Simulation summary

Calculations on BeSiSb2 (I-42d) with DFT (r2SCAN) yield a formation enthalpy of 0.03 eV per atom.

With r²SCAN+DMFT at 600 K with J = 0.6 eV and a fixed double counting, we obtain for Mn6Co5Ga (Cmmm) (j: 0.6, double counting: fixed, bands: r2scan, kelvin: 600) a relative change in resistivity for a tenfold reduction in the assumed scattering rate of 4 %, a DMFT power factor in the paramagnetic state at 600 K of 0.1 μW/(cm K²) and a κ_el (DMFT, PM phase, T = 600 K) of 13.1 W/mK.

With hybrid DFT (HSE06), we obtain for Y2Sc2Tl2O (I4/mmm) a volume of 22.2 Å³/atom.

Calculations on NiTa8C4S8 (P-3m1) (wavelength: 555, thickness: 200) with DFT (r2SCAN) yield a CIELAB b* of -8, a CIELAB chroma C*_ab of 8, a total solar absorptance of a smooth, flat surface of 52 %, a visible light transmission (VLT) at 200 nm film thickness of 1 %, a spectral bandwidth of optical hyperbolicity of 0.79 eV and a variation of reflectance R with polarisation at 555 nm of 17 points.

Calculations on Mg3SeS2 (Cc) with hybrid DFT (HSE06) yield a lattice thermal conductivity (LTC) along the highest-LTC direction, HSE06-BTE, 300 K of 14.24 W/mK.

Calculations on CaCo2O4 (Pnma) (temperature: 300) with Boltzmann equation in PET-MAD, on a structure that the potential relaxed and DFT didn't yield a wave-like tunneling fraction of κ_L at 300 K from the Boltzmann transport equation with a machine learning potential of 1.92 %, a proportion of heat-carrying phonon scattering due to 4-phonon interactions at 300 K (Peierls-Boltzmann equation, machine-learning force field) of 3.7 %, a cutoff MFP giving half of the total lattice thermal conductivity at 300 K by the BTE with a machine-learned force field of 63.6 nm, a MLIP lattice thermal conductivity in the a direction at 300 K from the phonon BTE of 16.98 W/mK, a κ_L along b at 300 K (BTE, MLIP) of 47.04 W/mK and a κ_L along c at 300 K (MLIP-BTE) of 19.62 W/mK.

With r²SCAN+rVV10, we obtain for LaIrSi-type BaPtAs a G-modulus of 25 GPa and a Young's modulus of 68 GPa.

With Boltzmann equation in r²SCAN, we obtain for Sc3AsTe3 (P21/m) a fraction of the phonon thermal conductivity carried by interband tunneling at 300 K (r2SCAN BTE) of 3.08 % and a mean relative phonon linewidth at 300 K (r2SCAN) of 1.2 %.

With DFT (r2SCAN), we obtain for LiRuF6 (R-3) a magnetization M of 0.00 μB/atom.

Calculations on LiNi3O4 (C2/m) with Boltzmann equation in the hybrid HSE06 (remark: without scattering by spins) yield a ratio of κ_L along the most conductive direction to that along the least conductive at 300 K (Boltzmann transport, HSE06) of 1.39, a HSE06 Boltzmann-transport lattice thermal conductivity κ_l along the poorest-conducting direction at 300 K of 8.09 W/mK and an average lattice thermal conductivity at 300 K (HSE06) of 9.94 W/mK.

With DFT (r2SCAN), we obtain for Ga8BiAs7 (F-43m) a highest principal lattice thermal conductivity (LTC) at 300 K from an r2SCAN phonon BTE calculation of 18.49 W/mK.

Calculations on CuGa5Te8 (P-42m) with r²SCAN+rVV10 yield a volume of 29.7 Å³/atom.

In experiments on Lu2SiO5 (C2/c), the thermal conductivity is 5.3 W/(m K) (monoclinic C, single crystal). Calculations on LSO (Lu2SiO5) with Boltzmann equation in r²SCAN yield a fraction of the phonon thermal conductivity carried by interband tunneling at 300 K (r2SCAN BTE) of 11.03 %, a lattice thermal conductivity anisotropy ratio κ_max/κ_min at 300 K (BTE, r2SCAN) of 1.15, a r2SCAN phonon thermal conductivity κ_ph in the direction of poorest heat conduction at 300 K of 3.20 W/mK, a ⟨Γ/ω⟩ (phonon BTE, r2SCAN, 300 K) of 1.83 % and a direction-averaged lattice contribution to the thermal conductivity at 300 K from Boltzmann transport theory at the r2SCAN level of 3.51 W/mK.

Experiment gives BaS (Fm-3m) a smallest direct gap of 3.94 eV (NaCl structure, 2 K, at X), a band gap of 3.81 eV (NaCl structure, 2 K, indirect, X-Gamma) and a density of 4.25 g/cm³ (given as specific gravity). Calculations on rocksalt BaS (Fm-3m) with hybrid DFT (HSE06) yield a computed smallest direct band-gap energy E_g,dir of 3.27 eV, a computed E_g (with SOC) of 3.08 eV, a volumetric mass density of 4.27 g cm⁻³ and an energy above the convex hull of competing phases of -324 meV per atom.

With r²SCAN, from the Fermi surface, we obtain for Nb4AlC2 (P63/mmc) a ⟨ħω_p⟩ of 4.00 eV.

With DFT (r2SCAN), we obtain for LiGdTe2 (R-3m) a volumetric mass density of 5.90 g cm⁻³, an energy above the convex hull of competing phases of -27 meV per atom and a cohesive energy per atom of 4.05 eV per atom.

With r²SCAN, from the optical spectrum, we obtain for SrCu9Ge4 (I4/mcm) a free-carrier plasma frequency ω_p of 3.40 eV.

Calculations on Co3Ni13 (Im-3m) with a learned potential yield a lowest two-atom swap energy from a machine-learned potential (MLIP-relaxed cells, no DFT relaxation) of -0.06 eV and an E(lowest other ordering) − E(crystal) from an ML potential (ML-relaxed cells without DFT relaxation, smallest cells only unless clearly negative in another) of -6 meV per atom.

Calculations on ScInS3 (I41/amd) with hybrid DFT (HSE06) yield a computed E_gap of 2.44 eV.

With r²SCAN+U, we obtain for Li4Ni3Ti5O16 (P2/m) a max. atomic moment of 1.65 Bohr magnetons, a magnetic polarization J of 0.16 T and a ferromagnetic stabilization energy relative to the lowest competing magnetic order of 1 meV per magnetic atom.

With hybrid DFT (HSE06), we obtain for Ba2ScSbO6 (Fm-3m) a lattice thermal conductivity (LTC) along the highest-LTC direction, HSE06-BTE, 300 K of 8.33 W/mK.

With time-dependent r²SCAN, we obtain for NbMoAl6 (P4/mmm) a main EELS peak energy (TDDFT) of 17.8 eV.

Calculations on MnV2O5 (Cmcm) with r²SCAN+U yield a formation enthalpy of -2.37 eV per atom.

Calculations on FeCo2B(201) (Pnma) with DFT (r2SCAN) yield a surface formation energy of 2.63 J m-2.

With DFT (r2SCAN), we obtain for Ba2ZnSb2(010) (Ibam) a surface formation energy of 0.32 J m-2.

As measured, Na2WO4 (Fd-3m) has a highest zone-centre phonon of 925 cm⁻¹ (cubic spinel, powder, 300 K, Raman spectroscopy). With r²SCANh, we obtain for Na2WO4 (Fd-3m) (remark: without LO-TO splitting) a maximum zone-center phonon frequency (no LO-TO splitting) of 959 cm-1.

Calculations on chalcopyrite LiGaTe2 with r²SCAN+rVV10 yield a highest principal lattice thermal conductivity (LTC) at 300 K from an r2SCAN phonon BTE calculation of 7.26 W/mK.

Calculations on SrPb2SnTe4 (R-3m) (temperature: 300) with Boltzmann equation in r²SCAN+rVV10 yield a direction-averaged lattice contribution to the thermal conductivity at 300 K from Boltzmann transport theory at the r2SCAN level of 0.88 W/mK, a r2SCAN BTE phonon thermal conductivity κ_ph in the direction of poorest heat conduction at 300 K of 0.81 W/mK, a lattice thermal conductivity anisotropy ratio κ_max/κ_min at 300 K (BTE, r2SCAN) of 1.13, a ⟨Γ/ω⟩ (phonon BTE, r2SCAN, 300 K) of 5.69 % and a fraction of the phonon thermal conductivity carried by interband tunneling at 300 K (r2SCAN BTE) of 30.31 %.

Calculations on SrMo2O4(AsO4)2 (P21/c) (window: 770 1250) with DFT (r2SCAN) yield a position of the strongest infrared absorption line in the range 770 to 1250 cm⁻¹ of 770 cm-1, a band strength A of the most intense infrared absorption within 770–1250 cm⁻¹ of 3257 km/mol per formula unit, a total IR intensity per unit volume between 770 and 1250 cm⁻¹ of 30.27 km/mol per Å³, an intensity of the strongest IR band in the 770–1250 cm⁻¹ region relative to the total IR intensity at all frequencies of 23 % and a maximum zone-center phonon frequency without the nonanalytic correction of 1000 cm-1.

With Boltzmann equation in r²SCAN, with Pt's mass set to 68, we obtain for Sr4PtO6 (R-3c) (temperature: 300, mass of: Pt, mass: 68.0) a wave-like tunneling fraction of the lattice thermal conductivity at 300 K from the Boltzmann transport equation in r2SCAN with the mass of one element altered of 10.75 %, a four-phonon scattering fraction for heat-carrying modes at 300 K from the Boltzmann transport equation with r2SCAN and an altered atomic mass for one element of 5.9 %, a κ-weighted median phonon MFP at 300 K with mass substitution on one element (Boltzmann transport, r2SCAN meta-GGA) of 18.5 nm, a lattice thermal conductivity along the a axis at 300 K from the Boltzmann transport equation in r2SCAN with the atomic mass of one element changed of 3.36 W/mK, a r2SCAN lattice thermal conductivity κ_lat in the b direction at 300 K from the Boltzmann transport equation with one element's mass altered of 3.36 W/mK and a lattice thermal conductivity along the c axis at 300 K (BTE, r2SCAN, one element's mass modified) of 4.30 W/mK.

With AMSET without the carriers' screening of phonons (r²SCAN's bands fitted to HSE06's, with spin-orbit coupling), we obtain for Cu2CdSiS4 (Pmn21) (temperature: 300, bands: hse06, carriers: holes, doping: 19) an AMSET hole drift mobility at T = 300 K of 26 cm²/Vs, an AMSET hole mobility along the second-best axis at 300 K of 14 cm²/Vs, a ratio of POP to total scattering rate for holes in the pristine crystal at T = 300 K of 94 %, an intrinsic hole–polar-phonon scattering rate at 300 K of 63.5 per ps, an AMSET carrier mobility at a p-type doping level of 10¹⁹ cm⁻³ and T = 300 K of 15 cm²/Vs and an AMSET electrical conductivity at 300 K for a hole concentration of 10¹⁹ cm⁻³ of 24 S/cm.

Calculations on PrNiZn4 (P-6m2) with anisotropic Eliashberg theory in r²SCAN yield an anisotropic Eliashberg Tc with the r2SCAN functional (incl. SOC correction, if any) of 1.5 K.